hybrid DFT (HSE06) run on CdO (F-43m), at 6 GPa finished: theoretical minimum direct energy gap = 1.008 eV [expt.: CdO (rocksalt, Fm-3m) at ambient pressure: smallest direct gap = 2.3 eV (optical band gap)]
PBEsol+D3 run on Ca4SeSF4 (C2/m) finished: theoretical minimum direct energy gap = 3.125 eV
hybrid DFT (HSE06) run on ZnBiO2I (I4mm) finished: theoretical minimum direct energy gap = 2.859 eV
hybrid DFT (HSE06) run on BAl4As4Sb (I-4m2), strained +1.5% in shear between [100] and [001] finished: theoretical minimum direct energy gap = 1.059 eV, E(ε) − E(0) = 0.853 meV per atom, shear stress τ = 0.824 GPa
hybrid DFT (HSE06) run on KHg2InSe4 (I222), +1.5% shear strain between [100] and [010] finished: theoretical minimum direct energy gap = 2.398 eV
HISS run on Cu3N (copper nitride) (Pm-3m) finished: theoretical minimum direct energy gap = 2.020 eV [expt.: Cu3N (Pm-3m): smallest direct gap = 2.21 eV (film, deposited in pure N2 at 3.5 Pa, Tauc plot)]
HISS run on ZnTlAlS4 (I-4) finished: theoretical minimum direct energy gap = 2.815 eV
CAM-B3LYP run on In3Ga2As4P (R3m) finished: theoretical minimum direct energy gap = 2.638 eV
HSE06+D3(BJ) run on SbGaTe3 (P21/m) finished: theoretical minimum direct energy gap = 0.745 eV, directionally averaged hole effective mass (harmonic mean) = 0.158 m₀, G_VRH = 16.89 GPa, E_VRH = 44.27 GPa, ν_H = 0.311
DD-r²SCANH run on RbKO (R-3m) finished: theoretical minimum direct energy gap = 4.376 eV
GAM run on ordered AlP0.5As0.5 (P21/m), in the unit cell of Ga2PAs finished: theoretical minimum direct energy gap = 0.805 eV
SCAN run on ordered Ge0.125Si0.875 (Cmm2) finished: theoretical minimum direct energy gap = 0.614 eV
hybrid DFT (HSE06) run on SiGe9 (I-4m2), +1.6% uniaxial strain along [110], other dimensions held finished: theoretical minimum direct energy gap = 0.822 eV, E(ε) − E(0) = 2.379 meV per atom, uniaxial stress σ (positive in tension) = 2.079 GPa
rVV10 run on CsKTl2O2 (Cm) finished: theoretical minimum direct energy gap = 1.491 eV
TASK run on ZnTiN2 (zinc titanium nitride) (I-42d) finished: theoretical minimum direct energy gap = 3.240 eV
hybrid DFT (HSE06) run on BN (boron nitride) (Fmm2), biaxially strained by +2% in the (010) plane, cell otherwise fixed finished: theoretical minimum direct energy gap = 5.733 eV [expt.: BN (hexagonal (layered), P63/mmc): smallest direct gap = 6.42 eV (film, 300 K, photocurrent excitation spectroscopy)]